{"compound": "ordered GaP0.5As0.5", "space_group": "P3m1, trigonal", "system": "+1% biaxial strain parallel to (0001)", "method": "GFN1-xTB (tight binding)", "volume [Å³ per atom]": 23.5}
{"compound": "FrLuSe2", "space_group": "P6_3/mmc, hexagonal", "method": "PET-MAD-S 1.6 (machine-learned potential)", "volume [Å³ per atom]": 32.5}
{"compound": "niobium(IV) selenide", "space_group": "P6_3/mmc, hexagonal", "method": "rVV10", "remark": "without LO-TO splitting", "highest zone-center phonon [cm⁻¹]": 291}
{"compound": "NbVPt8", "space_group": "Cmmm, orthorhombic", "method": "PET-OMat-S (machine-learned potential)", "formation energy [eV per atom]": -0.34}
{"compound": "ordered In0.4Al0.6As0.2Sb0.8", "space_group": "R3m, rhombohedral", "method": "r²SCAN", "remark": "without LO-TO splitting", "highest zone-center phonon [cm⁻¹]": 328}
{"compound": "ZrPt2S2Te4", "space_group": "P3m1, trigonal", "system": "+1.5% biaxial strain parallel to (0001)", "method": "r2SCAN+rVV10", "volume [Å³ per atom]": 24.5}
{"compound": "magnesium metasilicate post-perovskite", "method": "PBEsol+D3(BJ)", "theoretical band gap [eV]": 5.05, "experimental value": "MgSiO3 (enstatite, Pbca): band gap = 8.8 eV (300 K, normal-incidence specular reflectance)"}
{"compound": "TiOsCoGa", "space_group": "F-43m, cubic", "method": "r²SCAN", "remark": "without LO-TO splitting", "highest zone-center phonon [cm⁻¹]": 271}
{"compound": "ordered PdAl0.5Ga0.5Te4", "space_group": "P-1, triclinic", "method": "PBEsol", "bulk modulus [GPa]": 63}
{"compound": "Ca2CN2F2", "space_group": "P-3m1, trigonal", "method": "PBEsol", "lowest optical phonon at the zone centre (negative if imaginary) [cm⁻¹]": 103.2, "mean electronic relative permittivity": 2.799, "mean lattice thermal conductivity at 300 K [W/(m K)]": 6.939, "lattice thermal conductivity across the c axis at 300 K [W/(m K)]": 8.102, "lattice thermal conductivity along the c axis at 300 K [W/(m K)]": 4.612, "mean lattice thermal conductivity at 300 K with a single isotope of each element [W/(m K)]": 6.978}
{"compound": "Nb4N5", "space_group": "I4/m, tetragonal", "system": "-0.75% [100] uniaxial strain", "method": "MACE-MPA-0 (machine-learned potential)", "volume [Å³ per atom]": 11.4, "experimental value": "unstrained Nb4N5 (I4/m): volume = 11.28 Å³/atom (diffraction)"}
{"compound": "TaNb5C6", "space_group": "P-6, hexagonal", "method": "PET-OMAD-S (machine-learned potential)", "remark": "doubtful: the cell and its end members may not have kept one structure", "energy of mixing from TaC and NbC in the P-62m structure [meV/atom]": -5.905}
{"compound": "Li2ZnCl4", "space_group": "P-42m", "method": "r²SCAN", "volume [Å³ per atom]": 22.7, "experimental value": "Li2ZnCl4 (Fd-3m): volume = 19.77 Å³/atom (diffraction)"}
{"compound": "BaPt2As", "space_group": "I-42d, tetragonal", "system": "uniaxially strained by -3% along [110], zero transverse strain", "method": "r²SCAN", "lowest optical phonon at the zone centre (negative if imaginary) [cm⁻¹]": 14.93}
{"compound": "YBO2S", "space_group": "Cmc2_1, orthorhombic", "method": "r²SCAN", "highest zone-centre vibration of the computed cell [cm⁻¹]": 1506}
{"compound": "TiRuAl2", "space_group": "F-43m, cubic", "method": "LDA", "volume [Å³ per atom]": 13.8}
{"compound": "B3PAsSb", "space_group": "P3m1, trigonal", "system": "(0001) in-plane biaxial strain of -2.25%, no out-of-plane cell relaxation", "method": "r²SCAN", "lowest optical phonon at the zone centre (negative if imaginary) [cm⁻¹]": 107.6}
{"compound": "CdInBiTe", "space_group": "R3m, rhombohedral", "method": "r2SCAN0", "remark": "doubtful: the k-mesh, or the interpolation on it, may be too coarse", "theoretical band gap [eV]": 0.45}
{"compound": "CaSrZnN2", "space_group": "I4mm, tetragonal", "method": "PBE0", "theoretical band gap [eV]": 2.33}
{"compound": "ordered AlSiTe0.25S0.75", "space_group": "Pm, monoclinic", "method": "r2SCAN+rVV10", "volume [Å³ per atom]": 23.1}
{"compound": "B3P2Sb", "space_group": "P3m1", "method": "HSE06", "volume [Å³ per atom]": 13.6}
{"compound": "ordered Hg0.5Zn0.5Se", "space_group": "P3m1, trigonal", "method": "PBEsol", "lowest optical phonon at the zone centre (negative if imaginary) [cm⁻¹]": 18.97}
{"compound": "Ti2B", "space_group": "R-3m, rhombohedral", "method": "HSE06", "volume [Å³ per atom]": 14.0}
{"compound": "MgCd4Se2Te3", "space_group": "R3m", "method": "PBEsol", "remark": "without LO-TO splitting", "highest zone-center phonon [cm⁻¹]": 272}
{"compound": "3R-molybdenum(IV) selenide", "space_group": "R3m, rhombohedral", "system": "uniaxially strained by +1.5% along [1-100], zero transverse strain", "method": "r2SCAN+D3(BJ)", "remark": "without LO-TO splitting", "highest zone-center phonon [cm⁻¹]": 351, "experimental value": "MoSe2 (2H, P63/mmc): highest zone-centre phonon = 353 cm⁻¹ (few layers, film, 2 layers, 300 K, confocal Raman)"}
{"compound": "wurtzite gallium monoarsenide", "space_group": "P6_3mc, hexagonal", "method": "PET-OMAD-S (machine-learned potential)", "bulk modulus [GPa]": 65, "experimental value": "GaAs (phase not stated): bulk modulus = 75.5 GPa (298 K, cubic, from single-crystal elastic constants)"}
{"compound": "Pb2Fe2OS2F2", "space_group": "I4/mmm", "method": "r2SCAN+rVV10", "magnetic moment [μB per atom]": 0.89}
{"compound": "Cs2SiAsP", "space_group": "Ima2, orthorhombic", "method": "PBEsol+D3(BJ)", "volume [Å³ per atom]": 31.3}
{"compound": "Ca2MgTe3", "space_group": "P-3m1, trigonal", "method": "PBEsol", "formation energy [eV per atom]": -1.37}
{"compound": "Ba2AlAu", "space_group": "Amm2, orthorhombic", "method": "PBEsol", "bulk modulus [GPa]": 29}
{"compound": "KCd2InTe2Se2", "space_group": "Fmm2, orthorhombic", "method": "PBEsol", "electron effective mass [electron masses]": 0.11}
{"compound": "carborundum", "space_group": "P-6m2, hexagonal", "system": "4 GPa", "method": "LDA (VWN)", "theoretical smallest direct gap [eV]": 1.748, "experimental value": "SiC (3C, F-43m) at ambient pressure: smallest direct gap = 5.8 eV (X5v-X1c critical point transition, assigned with band calculation, reflectivity)"}